Calculated properties

Q: What does PBE+U give for tetragonal Eu5B4P6 [P4/mbm]?
A: The volume is 20 Å^3/atom.

In the lab, unstrained LiNbO3 (R3c) shows a volume of 10.62 Å³/atom (293 K, diffraction).
Q: What does PBEsol give for monoclinic LiNbO3 [C2/m] (-1.6% uniaxial strain along [010])?
A: The volume is 12 Å^3/atom.

Q: What does PW91 give for RhIrO4 [Cmmm] (+1% biaxial strain in the (100) plane)?
A: The volume is 11 Å^3/atom.

Q: What does SevenNet-0 (machine-learned potential) give for orthorhombic LaLuO3?
A: The volume is 15 Å^3/atom.

Experiment gives unstrained Sb2Te3 (R-3m) a volume of 31.97 Å³/atom (302 K, diffraction).
Q: What does PET-OMat-S+D3(BJ) (machine-learned potential) give for Sb2Te3 [R-3m] (-1% biaxial strain in the (0001) plane)?
A: The volume is 32 Å^3/atom.

Task: estimate the PBE result for orthorhombic TiSn3O8 [Fmm2] (at 3 GPa).
Answer: volume 27 Å^3/atom

When SrPb3 (P4/mmm) is measured, the volume is 30.84 Å³/atom (diffraction).
Q: What does PBEsol give for cubic SrPb3 [Pm-3m]?
A: The volume is 30 Å^3/atom.

Task: estimate the rev-vdW-DF2 result for trigonal HfSSe [P3m1] (-2.4% biaxial strain in the (0001) plane).
Answer: volume 23 Å^3/atom

Measurements on Nb2O5 (C2/c) find a volume of 11.91 Å³/atom (diffraction).
Q: What does MACE-MPA-0 (machine-learned potential) give for orthorhombic Nb2O5 [Pbam]?
A: The volume is 18 Å^3/atom.

Experiment gives MgTe (P63mc) a volume of 32.42 Å³/atom (diffraction).
Task: estimate the MACE-MPA-0+D3(BJ) (machine-learned potential) result for wurtzite MgTe [P63mc].
Answer: volume 33 Å^3/atom

Task: estimate the PBEsol result for trigonal Ga4N3Sb [P3m1].
Answer: volume 15 Å^3/atom

Q: What does r2SCAN give for YGaAl2N4 [P3m1]?
A: The volume is 12 Å^3/atom.